With DFT (r2SCAN), we obtain for cubic Zn3As2 [Pn-3m] a volume of 20.1 Å³/atom. In the lab, it shows a volume of 19.61 Å³/atom (diffraction).
Calculations on hexagonal Y2FeIn [P6_3cm] with DFT (PBE) yield a volume of 23.1 Å³/atom.
With MACE-MPA-0 (machine-learned potential), we obtain for quartz (SiO2) [P3_121] a volume of 13.4 Å³/atom. In the lab, it shows a volume of 13.03 Å³/atom (diffraction).
Calculations on orthorhombic AgTlTe [Pnma] with optB88-vdW yield a volume of 29.8 Å³/atom. Measurements on AgTlTe (Pnma) find a volume of 27.63 Å³/atom (diffraction).
Calculations on rhombohedral MoNbCN [R3m] (at 9 GPa) with MACE-MPA-0 (machine-learned potential) yield a volume of 10.4 Å³/atom.
With DFT-LDA, we obtain for tetragonal Sn5OS4 [I4/mmm] a volume of 21.6 Å³/atom.
With PET-MAD-S 1.6+D3(BJ) (machine-learned potential), we obtain for trigonal CaZn2P2 [P-3m1] a volume of 18.6 Å³/atom. Measurements on it find a volume of 19.31 Å³/atom (diffraction).
With PET-MAD-S 1.6 (machine-learned potential), we obtain for orthorhombic TiVCo2Si2 [Pmn2_1] (-0.75% biaxial strain in the (001) plane) a volume of 12.1 Å³/atom.
Calculations on Sc2InGaSe6 [R3] with DFT (PBEsol) yield a volume of 23.5 Å³/atom.
With DFT (PBE), we obtain for orthorhombic AuPd2Sn [Ama2] a volume of 17.5 Å³/atom.
With DFT (PBEsol), we obtain for rhombohedral HgAsSe2 [R-3m] a volume of 22.3 Å³/atom.
With PET-MAD-S 1.6 (machine-learned potential), we obtain for orthorhombic TiGeO4 [Cmmm] a volume of 9.9 Å³/atom.
Calculations on hexagonal MoCoGe [P-62m] with DFT (PBE) yield a volume of 13.6 Å³/atom.
With DFT-LDA, we obtain for AlBAs2 [P-6m2] a volume of 21.1 Å³/atom.
With PET-OMat-S+D3(BJ) (machine-learned potential), we obtain for CuAu-ordered Ga2PAs (-0.5% uniaxial strain along [001]) a volume of 21.5 Å³/atom.
Calculations on hexagonal Fe2Mo [P6_3/mmc] with DFT (PBE) (remark: doubtful) yield a volume of 12.2 Å³/atom.
Calculations on trigonal RuCu9Al2 [P-3m1] (at 2.5 GPa) with DFT (PBEsol) yield a volume of 11.8 Å³/atom.
With DFT-LDA, we obtain for tetragonal Pb2SnTiO6 [P4/mmm] a volume of 12.4 Å³/atom.
With DFT-LDA, we obtain for orthorhombic AlB5As6 [Amm2] a volume of 18.5 Å³/atom.
With DFT (PBEsol), we obtain for rhombohedral Pb3Ge7 [R3m] a volume of 28.0 Å³/atom.
With SevenNet-l3i5 (machine-learned potential), we obtain for tetragonal HfZr2TiO8 [I-4] (+1% biaxial strain in the (110) plane) a volume of 11.4 Å³/atom.
With vdW-DF2, we obtain for rhombohedral Mg2Zn3O5 [R3m] (at 4 GPa) a volume of 12.5 Å³/atom.
Calculations on orthorhombic ZrGeO4 [Pmn2_1] (-1.5% biaxial strain in the (100) plane) with rigid-ion Morse (force field) yield a volume of 10.9 Å³/atom. As measured, unstrained ZrGeO4 (I41/a) has a volume of 10.41 Å³/atom (diffraction).
With DFT (PBEsol), we obtain for α-NaOH (+3% biaxial strain in the (001) plane) a volume of 10.9 Å³/atom. Experimentally, unstrained NaOH (P21/m) has a volume of 10.98 Å³/atom (diffraction).